Calculated properties

DFT (PBEsol) run on ordered Sc₀.₈In₀.₂N (I4/mmm) finished: unit-cell edge length a = 3.185 Å, cell length c = 22.66 Å, density = 5.269 g cm⁻³, average nearest-neighbor distance ⟨d_NN⟩ = 2.222 Å, shortest center-to-vertex distance in the Sc coordination polyhedron = 2.197 Å, longest Sc bond length in the first coordination shell = 2.312 Å
DFT (r2SCAN) run on Nb₂MoRu₉ (P4/mmm) finished: unit-cell edge length a = 3.856 Å, cell length c = 11.61 Å, density = 11.46 g cm⁻³, average nearest-neighbor distance ⟨d_NN⟩ = 2.708 Å, shortest center-to-vertex distance in the Ru coordination polyhedron = 2.692 Å, longest Ru bond length in the first coordination shell = 2.781 Å
rev-vdW-DF2 run on BePb₄SSe₄ (I4mm) finished: unit-cell edge length a = 4.268 Å, cell length c = 29.41 Å, density = 7.352 g cm⁻³, average nearest-neighbor distance ⟨d_NN⟩ = 2.631 Å, shortest center-to-vertex distance in the Se coordination polyhedron = 2.243 Å, longest Se bond length in the first coordination shell = 3.021 Å
DFT (PBE) run on ordered KTa₀.₅Nb₀.₅O₃ (P4/mmm), at 5 GPa finished: unit-cell edge length a = 3.992 Å, cell length c = 7.985 Å, density = 5.845 g cm⁻³, average nearest-neighbor distance ⟨d_NN⟩ = 2.159 Å, shortest center-to-vertex distance in the K coordination polyhedron = 2.816 Å, longest K bond length in the first coordination shell = 2.831 Å
DFT (r2SCAN) run on moganite (silica), -1% uniaxial strain along [001] finished: unit-cell edge length a = 13.77 Å, b = 4.856 Å, cell length c = 8.637 Å, density = 2.654 g cm⁻³, average nearest-neighbor distance ⟨d_NN⟩ = 1.612 Å, shortest center-to-vertex distance in the Si coordination polyhedron = 1.611 Å; vs observed: unstrained SiO2 (α tridymite, C2/c): density 2270 kg/m³
DFT (PBE) run on V₇Fe₂Au₂Ga (Pmmm) finished: unit-cell edge length a = 4.771 Å, b = 4.847 Å, cell length c = 14.32 Å
rev-vdW-DF2 run on ScGe₂SbTe₅ (P3m1), +3% biaxial strain in the (0001) plane finished: unit-cell edge length a = 4.341 Å, cell length c = 16.64 Å, density = 5.808 g cm⁻³, average nearest-neighbor distance ⟨d_NN⟩ = 2.963 Å, shortest center-to-vertex distance in the Te coordination polyhedron = 2.914 Å, longest Te bond length in the first coordination shell = 3.278 Å
DFT (PBEsol) run on GeSi₃C₃Sn (R3m), -0.5% uniaxial strain along [1-100] finished: unit-cell edge length a = 3.324 Å, cell length c = 34.54 Å, density = 4.683 g cm⁻³, average nearest-neighbor distance ⟨d_NN⟩ = 1.978 Å, shortest center-to-vertex distance in the Sn coordination polyhedron = 2.099 Å, longest Sn bond length in the first coordination shell = 2.228 Å
DFT (PBE) run on La₂Co₃ (Cmce) finished: unit-cell edge length a = 4.768 Å, b = 10.31 Å, cell length c = 7.807 Å, density = 7.868 g cm⁻³, average nearest-neighbor distance ⟨d_NN⟩ = 2.617 Å, shortest center-to-vertex distance in the Co coordination polyhedron = 2.384 Å; vs observed: a = 4.853, b = 10.35, c = 7.801 Å (on the paper's own axes)
PBE+D3(BJ) run on HfTaSnS₆ (P3m1) finished: unit-cell edge length a = 3.532 Å, cell length c = 17.33 Å, density = 5.948 g cm⁻³, average nearest-neighbor distance ⟨d_NN⟩ = 2.524 Å, shortest center-to-vertex distance in the Hf coordination polyhedron = 2.522 Å, longest Hf bond length in the first coordination shell = 2.524 Å
DFT (PBE) run on pseudobrookite magnesium dititanate finished: unit-cell edge length a = 3.755 Å, b = 9.814 Å, cell length c = 10.12 Å, density = 3.565 g cm⁻³, average nearest-neighbor distance ⟨d_NN⟩ = 1.900 Å; vs observed: a = 3.745, b = 9.749, c = 9.991 Å (powder XRD, on the paper's own axes), density 3.58 g/cm³
DFT (PBE) run on Y₆WO₁₂ (R3̄) finished: unit-cell edge length a = 9.811 Å, cell length c = 9.370 Å, density = 5.799 g cm⁻³, average nearest-neighbor distance ⟨d_NN⟩ = 2.104 Å; vs observed: a = 9.751, c = 9.332 Å (diffraction); Y6WO12 (Fm-3m): density 6000 kg/m³
rev-vdW-DF2 run on AlB₂N₃ (P6₃/mcm) finished: unit-cell edge length a = 4.695 Å, cell length c = 6.904 Å, density = 2.283 g cm⁻³, average nearest-neighbor distance ⟨d_NN⟩ = 1.520 Å
DFT (PBE) run on Ta₂VCrNi₂ (Amm2) finished: unit-cell edge length a = 8.068 Å, b = 4.857 Å, cell length c = 8.361 Å
DFT (PBEsol) run on Sr₂Hf₂SiCl₅ (Immm) finished: unit-cell edge length a = 3.897 Å, b = 7.538 Å, cell length c = 16.01 Å, density = 5.207 g cm⁻³, average nearest-neighbor distance ⟨d_NN⟩ = 2.662 Å
DFT (PBEsol) run on ScAgTi2O6 (I-42m) finished: unit-cell edge length a = 5.232 Å, cell length c = 7.787 Å, density = 5.369 g cm⁻³, average nearest-neighbor distance ⟨d_NN⟩ = 2.026 Å